First-principles data

[DFT (LDA)] Ba2 Cl1 F3 (space group Pn-3m, no. 224): Hill shear modulus = 6.41 GPa, Young's modulus (Voigt–Reuss–Hill average) = 18.49 GPa, maximum zone-centre vibrational frequency of the computational cell = 277.2 cm⁻¹, ν_H = 0.443
[PBEsol on HSE06 bands+SOC] MgZnTe2 (space group P-4m2), -3% biaxial strain in the (001) plane: isotropic average of the electron mobility at room temperature = 740.3 cm²/Vs, average electron mobility in the strained plane at room temperature = 745.4 cm²/Vs, cross-plane electron mobility (normal to the strained plane, 300 K) = 730.1 cm²/Vs, direction-averaged hole drift mobility at room temperature = 140.6 cm²/Vs, mean in-plane hole mobility at room temperature (plane of strain) = 166.2 cm²/Vs, μ_h,⊥ (⊥ to strained plane, T = 300 K) = 89.19 cm²/Vs
[DFT-PBE] Al3 Ba1 Ge3 H3 Sr2 (space group R3, no. 146) (remark: doubtful: it includes the strain energy of another functional's geometry): energy of mixing ΔE_mix (reference states: BaAlGeH and SrAlGeH, both in space group P3m1) = 3.086 meV per atom
[DFT (LDA)] beta-lithium aluminide, 5 GPa: calculated VBM–CBM gap = 0.00 eV [measured: LiAl (NaTl type, Fd-3m) at ambient pressure: band gap 0 eV (metallic, no gap)]
[PET-OMAD-S (machine-learned potential)] Li2ZnGe (space group F-43m): V/N = 14.0 Å3/atom [measured: volume 14.28 Å³/atom (diffraction)]
[DFT-PBE] CsCl-type IrAl, 2.5 GPa (remark: without LO-TO splitting): highest-frequency Γ mode without LO–TO splitting = 286 cm⁻¹
[DFT-PBEsol] otavite (cadmium carbonate), +1.5% [0001] uniaxial strain: V/N = 11.6 Å3/atom [measured: unstrained CdCO3 (R-3c): volume 11.39 Å³/atom (diffraction)]
[CHGNet 0.3.0 (machine-learned potential)] Au1 Ga2 (space group Fm-3m, no. 225), +2.4% [001] uniaxial strain: V/N = 20.0 Å3/atom [measured: unstrained Au1 Ga2 (Fm-3m): volume 18.57 Å³/atom (diffraction)]